Calculated properties

According to DFT (PBEsol), monoclinic NiPS3 (nickel thiophosphate) [#12] has a spin moment of Ni of 1.01 μB. Measurements on it find an ordered moment of 1.05 μB (monoclinic layered honeycomb, for Ni, quoted from earlier experiment).
At the revTPSS level, rutile NiF2 [P42/mnm] shows a spin moment of Ni of 1.65 μB. Measurements on it find an ordered moment of 2 μB (rutile, for Ni).
According to revTPSS, millerite (nickel monosulfide) [#160] has a spin moment of Ni of 0.00 μB. When NiS (B8, P63/mmc) is measured, the ordered moment is 1.5 μB (for Ni, 0 K).
According to rVV10, monoclinic nickel(II) tungstate has a spin moment of Ni of 1.51 μB. When it is measured, the ordered moment is 2.25 μB (single crystal, for Ni, single-crystal neutron diffraction).
According to AM05, olivine-type lithium nickel phosphate has a spin moment of Ni of 1.50 μB. As measured, LiNiPO4 (Pnma) has an ordered moment of 2.2 μB (for Ni, give or take 0.2, at 5 K, by neutron diffraction, on a single crystal).
According to B3LYP, orthorhombic Ni12LaB6 [#36] has a spin moment of Ni of 0.00 μB.
According to r2SCAN+D3, 1T-nickel ditelluride [#164] has a spin moment of Ni of 0.00 μB.
At the AM05 level, ilmenite nickel(II) titanate [#148] shows a spin moment of Ni of 1.43 μB. In the lab, it shows an ordered moment of 2.3 μB (for Ni, neutron diffraction).